DFT results

Cu4BiAsP2S4 (Pm) / DFT (LDA) / DOS within ~0.4 eV of E_F: 0.121 states/eV per atom
trigonal ordered Mg0.5Zn0.5O (P3m1), (11-20)-oriented surface, slab thickness = 9.9 Å / HSE06@PBE / theoretical E_g: 3.75 eV; vs lab value: Mg0.5Zn0.5O (alloy, P63mc): band gap = 4.5 eV (film)
cubic WReO6 (Fm-3m), Nb at the W position, substituted fraction x = 1/4 / DFT-r2SCAN / cell parameter a: 7.594 Å / average bond length at the dopant site (6 nearest neighbors): 1.953 Å / ΔV_atom/V_atom: 0.872 %
hexagonal CaCu4Pt (P-6m2) / PET-OMAD-S (machine-learned potential) / E_form: -0.29 eV per atom
monoclinic Al6Ga2Te3Se5 (Pm) / r2SCAN+D3(BJ) (remark: doubtful) / unit-cell edge length c: 16.72 Å
In3GaS6 (R3), Ge substituting for In (site 3 of 3), 1 in 9 / MACE-MPA-0 (machine-learned potential) / substitution energy E_sub: 1.06 eV
HfGe2Si3N8 (Cm) / HSE06@PBE / theoretical E_g: 2.87 eV
4H-Cu (P63/mmc), (0001) surface, 10.5 Å film / PBE+D3 / DOS within ~0.2 eV of E_F: 0.342 states/eV per atom
MnSe, (001) thin film, approx. thickness 8 Å, Zn instead of the outermost Mn / DFT (LDA) / DOS within ~0.2 eV of E_F: 0.384 states/eV per atom / spin polarization near E_F: 27.24 % / largest local magnetic moment (spin contribution): 3.713 Bohr magnetons
rhombohedral NbSiC2 (R3m), N at the C position (3-fold site), substituted fraction x = 1/14 / DFT-PBE / cell parameter a: 3.186 Å / unit-cell edge length c: 16.80 Å / average bond length at the dopant site (3 nearest neighbors): 1.905 Å / ΔV_atom/V_atom: -0.753 %
L21 MnCo2Si / DFT (LDA) / largest local magnetic moment (spin contribution): 2.755 Bohr magnetons; vs lab value: ordered moment = 3.57 μB (Heusler, for Mn)
triclinic SiGe3As4O2 (P1) / DFT-PBEsol / E_form: -0.46 eV per atom
trigonal GaAl2N3 (P3m1), Mg at the Al position (site 1 of 4), x_Mg = 25% / B3LYP (remark: doubtful: the moment doesn't fit the electron count, so bands are partly filled on this k-mesh) / theoretical largest eigenvalue gap in the neighborhood of the Fermi level: 2.225 eV / theoretical HOMO-LUMO gap: 0.000 eV / net μ_spin per cell: 0.840 Bohr magnetons / largest local magnetic moment (spin contribution): 0.584 Bohr magnetons; vs lab value: GaAl2N3 (alloy, P63mc): band gap = 4.87 eV (film, optical transmittance and reflectance)
rhombohedral PdIr (R-3m), (10-11)-oriented surface, slab thickness = 4.7 Å / DFT-r2SCAN / WF: 5.21 eV
orthorhombic GeZrO4 (Cmmm), (100)-oriented surface, slab thickness = 9.8 Å / DFT-PBEsol / theoretical E_g: 0.65 eV
γ-LiAlO2 / DFT-PBEsol / theoretical largest eigenvalue gap in the neighborhood of the Fermi level: 4.630 eV / theoretical HOMO-LUMO gap: 4.630 eV
orthorhombic B3P2N (Cmc2_1) / DFT-PBE / hole eff. mass (directional harmonic avg.): 0.561 mₑ / Hill-averaged shear modulus G_H: 195.2 GPa / Hill-averaged Young's modulus: 443.6 GPa / max. Γ phonon freq. (computed cell): 924.0 cm-1 / energy of mixing ΔE_mix (reference states: BN and BP, both in space group P63mc): 274.4 meV/atom / Poisson's ratio ν_H in the Hill approximation: 0.136
Pt2GeSi (Pmn21), (100) surface, 5.5 Å film / SevenNet-0 (machine-learned potential) / surface formation energy: 0.92 J/m2
orthorhombic GaAlAsP (I2_12_12_1), Te at the As position, substituted fraction x = 1/8 / DFT-PBE / cell parameter a: 5.672 Å / cell length b: 5.672 Å / unit-cell edge length c: 11.24 Å / average bond length at the dopant site (4 nearest neighbors): 2.705 Å / ΔV_atom/V_atom: 1.846 %
demicheleite-(I) (BiSI) (Pnma), (010) surface, 6.2 Å film / HSE06@PBE / electron affinity: 3.86 eV; vs lab value: BiSI (Pnma): electron affinity = 4.3 eV (film, nanostructure, UPS ionisation energy minus optical gap)
monoclinic ordered Sc0.6Ga0.4N (C2/m), (001)-oriented surface, slab thickness = 4.9 Å / DFT-PBEsol / average nearest-neighbor distance: 2.008 Å / separation of the film's two opposite outermost atomic planes: 3.842 Å / shortest interatomic contact: 1.914 Å
monoclinic BiVS2Se2 (Pm) / PBE+D3(BJ) / atomic volume: 22.2 A^3/atom
orthorhombic CdP2 (Pna2_1), (010)-oriented surface, slab thickness = 11.0 Å / DFT-PBE / ionization energy: 4.80 eV
rhombohedral CuHFCl (R3m), Pb at the Cu position, at a (0001) biaxial strain of -1% (ordered structure's axes), site fraction 1/8 / PBE+D3(BJ) (remark: doubtful: the moment doesn't fit the electron count, so bands are partly filled on this k-mesh) / theoretical largest eigenvalue gap in the neighborhood of the Fermi level: 0.506 eV / theoretical HOMO-LUMO gap: 0.000 eV
monoclinic ordered Si0.5Ge0.5 (Pm), neutral Si-on-Ge antisite defect (site 8 of 8), 32-atom supercell, Si-rich conditions / vdW-DF2 (remark: doubtful: it includes the strain energy of another functional's geometry) / energy of formation: -0.01 eV
tetragonal VCoCu (I4mm) / MACE-MPA-0 (machine-learned potential) / atomic volume: 12.0 A^3/atom
monoclinic TiGe2O6 (C2), (001)-oriented surface, slab thickness = 11.6 Å / DFT-PBEsol (remark: doubtful: the cells may differ in a second way, such as a distortion that only some of them made, so their differences needn't come from the stated change) / electron affinity: 4.92 eV
monoclinic Hg3Zn3Te4Se2 (Cm) / DFT-PBEsol / energy of mixing ΔE_mix (reference states: HgZnSe2 and HgZnTe2, both in space group P3m1): 5.224 meV/atom
hexagonal AgZn3 (P-6m2), (11-20)-oriented surface, slab thickness = 4.3 Å / DFT-PBE (remark: doubtful) / DOS within ~0.2 eV of E_F: 0.436 states/eV per atom
monoclinic Cs3Mg3BrCl8 (Cm) / DFT-PBEsol / atomic volume: 27.3 A^3/atom
monoclinic InCu7O4 (C2/m), neutral In-on-Cu antisite defect (site 2 of 4), relative to the pure elements, supercell of 36 atoms / DFT-PBEsol / energy of formation: -0.17 eV
rhombohedral ordered Sc0.5In0.5N (R-3m) / DFT-PBEsol / hole eff. mass (directional harmonic avg.): 0.402 mₑ / Hill-averaged shear modulus G_H: 110.2 GPa / Hill-averaged Young's modulus: 278.5 GPa / elastic modulus C11: 384.6 GPa / elastic modulus C12: 114.1 GPa